Calculated properties

When CuCrO<sub>4</sub> (C2/c) is calculated with r²SCAN (remark: without LO-TO splitting), the highest optical phonon frequency at Γ is 978 1/cm. We ran r2SCAN+rVV10 on Al<sub>2</sub>Se<sub>3</sub> (Cc) (remark: without LO-TO splitting) and found that its highest optical phonon frequency at Γ is 423 1/cm. When Cr5(PO4)4 (P-1) is calculated with r2SCAN+U (remark: without LO-TO splitting), the highest optical phonon frequency at Γ is 1190 1/cm. When Zr5Ge3 (P63/mcm) is calculated with r²SCAN (remark: without LO-TO splitting), the highest optical phonon frequency at Γ is 298 1/cm. We ran r2SCAN+rVV10 on Zr<sub>2</sub>TiSe<sub>6</sub> (C2/m) (remark: without LO-TO splitting) and found that its highest optical phonon frequency at Γ is 274 1/cm. We ran r²SCAN on Gd3InN (Pm-3m) (remark: without LO-TO splitting) and found that its highest optical phonon frequency at Γ is 334 1/cm. We ran r²SCAN on CsCdZnF6 (Imma) (remark: has imaginary modes; without LO-TO splitting) and found that its highest optical phonon frequency at Γ is 529 1/cm. When AgPtPS2 (Cmc21) is calculated with r²SCAN (remark: without LO-TO splitting), the highest optical phonon frequency at Γ is 509 1/cm. We ran r2SCAN+U on Cs<sub>2</sub>NaVF<sub>6</sub> (C2/m) (remark: without LO-TO splitting) and found that its highest optical phonon frequency at Γ is 552 1/cm. We ran r2SCAN+U on MnGaMoO<sub>6</sub> (P4<sub>2</sub>nm) (remark: without LO-TO splitting) and found that its highest optical phonon frequency at Γ is 796 1/cm. When CaAg<sub>2</sub>GeSe<sub>4</sub> (I222) is calculated with r2SCAN+rVV10 (remark: has imaginary modes; without LO-TO splitting), the highest optical phonon frequency at Γ is 278 1/cm. We ran r²SCAN on ScGaO<sub>3</sub> (C2/c) (remark: without LO-TO splitting) and found that its highest optical phonon frequency at Γ is 746 1/cm. When NiAl2O4 (alloy, Fd-3m) is measured, the highest zone-centre phonon is 748 cm⁻¹ (nanostructure, Raman). We ran r2SCAN+U on NiAl2O4 (Imma) (remark: without LO-TO splitting) and found that its highest optical phonon frequency at Γ is 767 1/cm. When Sr2Sc2O5 (C2/m) is calculated with r²SCAN (remark: without LO-TO splitting), the highest optical phonon frequency at Γ is 609 1/cm. We ran r²SCAN on K<sub>4</sub>Ru(NO<sub>2</sub>)<sub>6</sub> (R-3) (remark: without LO-TO splitting) and found that its highest optical phonon frequency at Γ is 1402 1/cm. We ran r²SCAN on Ba2YO3F (P4/nmm) (remark: without LO-TO splitting) and found that its highest optical phonon frequency at Γ is 565 1/cm. We ran r²SCAN on NdMoBO6 (P21/c) (remark: without LO-TO splitting) and found that its highest optical phonon frequency at Γ is 1462 1/cm. When RbKAgF₆ (Cm) is calculated with r²SCAN (remark: without LO-TO splitting), the highest optical phonon frequency at Γ is 584 1/cm. We ran r²SCAN on Zn<sub>2</sub>Ti<sub>3</sub>O<sub>8</sub> (P6<sub>3</sub>mc) (remark: has imaginary modes; without LO-TO splitting) and found that its highest optical phonon frequency at Γ is 729 1/cm. When Cu<sub>2</sub>MnHfS<sub>4</sub> (I-42m) is calculated with r²SCAN (remark: without LO-TO splitting), the highest optical phonon frequency at Γ is 370 1/cm. We ran r²SCAN on Hf<sub>2</sub>N<sub>2</sub>S (P6<sub>3</sub>/mmc) (remark: without LO-TO splitting) and found that its highest optical phonon frequency at Γ is 644 1/cm. When YFeSi (P4/nmm) is calculated with r²SCAN (remark: without LO-TO splitting), the highest optical phonon frequency at Γ is 335 1/cm. We ran r2SCAN+rVV10 on K2Hg3Ge2S8 (C2) (remark: without LO-TO splitting) and found that its highest optical phonon frequency at Γ is 417 1/cm. We ran r2SCAN+rVV10 on TeS<sub>2</sub> (C2) (remark: without LO-TO splitting) and found that its highest optical phonon frequency at Γ is 413 1/cm.